Formula & Symmetry & Method & Result & observed \\
\hline
Ba2O9V3 & P2_1, monoclinic & r²SCAN & theoretical Eg^dir 1.21 eV & - \\
F7Mg2Rb3 & I4/mmm, tetragonal & PBE0 & theoretical Eg^dir 9.60 eV; D_calc 3.96 g/cm^3; energy relative to competing phases 1 meV per atom & - \\
BaCs2F4 & Pbca, orthorhombic & HSE & theoretical Eg^dir 7.18 eV; D_calc 4.16 g/cm^3; energy relative to competing phases 35 meV per atom & - \\
Cs3Sb2Y & Ibam, orthorhombic & HSE & theoretical Eg^dir 1.31 eV & - \\
Ga2Cr3O8 & C2/m & r2SCAN+U & theoretical Eg^dir 0.79 eV & - \\
TlAlI4 & P21/c & HSEsol & theoretical Eg^dir 4.29 eV; D_calc 4.88 g/cm^3; energy relative to competing phases -60 meV per atom & - \\
CsTiBr3 & P63/mmc & r2SCAN+rVV10 & theoretical Eg^dir 0.87 eV & - \\
ClLi3S3Te & R3m, rhombohedral & HSE & theoretical Eg^dir 3.42 eV & - \\
Cd2InLiSe4 & Cm, monoclinic & HSEsol & theoretical Eg^dir 1.63 eV; D_calc 5.14 g/cm^3; energy relative to competing phases 18 meV per atom & - \\
CdLi2Mn4P4 & Pmm2, orthorhombic & r²SCAN & theoretical Eg^dir 1.10 eV & - \\
manganese tungstate & P2/c, monoclinic & HSE & theoretical Eg^dir 3.63 eV; D_calc 7.23 g/cm^3 & density = 7.2 g/cm³ (monoclinic, 298 K) \\
Ac2MnO6Tc & Fm-3m, cubic & r2SCAN+U & theoretical Eg^dir 1.34 eV & - \\
CrLa2MnO6 & C2/m, monoclinic & r2SCAN+U & theoretical Eg^dir 1.41 eV & - \\
INaO6Sr2 & P2_1/c, monoclinic & HSE & theoretical Eg^dir 4.97 eV; theoretical band gap including spin-orbit coupling 4.84 eV; D_calc 5.09 g/cm^3; energy relative to competing phases -54 meV per atom & - \\
BaBiNa & F-43m, cubic & HSE & theoretical Eg^dir 1.66 eV & - \\
BCs3P2 & Immm, orthorhombic & HSE & theoretical Eg^dir 2.32 eV & - \\
Cs2TiTe3 & Cmcm & HSE & theoretical Eg^dir 1.17 eV & - \\
Ba2FLuO3 & P4/nmm, tetragonal & HSEsol & theoretical Eg^dir 4.74 eV; D_calc 7.01 g/cm^3; energy relative to competing phases -11 meV per atom & - \\
titanium trisulfide & P2_1/m, monoclinic & HSE & theoretical Eg^dir 1.12 eV & band gap = 0.9 eV (77 K, photocurrent spectroscopy) \\
AgBr6NaRb2 & I4/m, tetragonal & HSE & theoretical Eg^dir 1.04 eV & - \\
Br6PbSe & R-3, rhombohedral & HSE & theoretical Eg^dir 1.91 eV & - \\
Ba7O12 & Cmcm, orthorhombic & HSE & theoretical Eg^dir 3.17 eV & - \\
silver carbonate & Cmcm, orthorhombic & HSE & theoretical Eg^dir 2.69 eV & - \\
BaMg2N2 & P-3m1, trigonal & r2SCANh & theoretical Eg^dir 2.26 eV; D_calc 4.55 g/cm^3 & - \\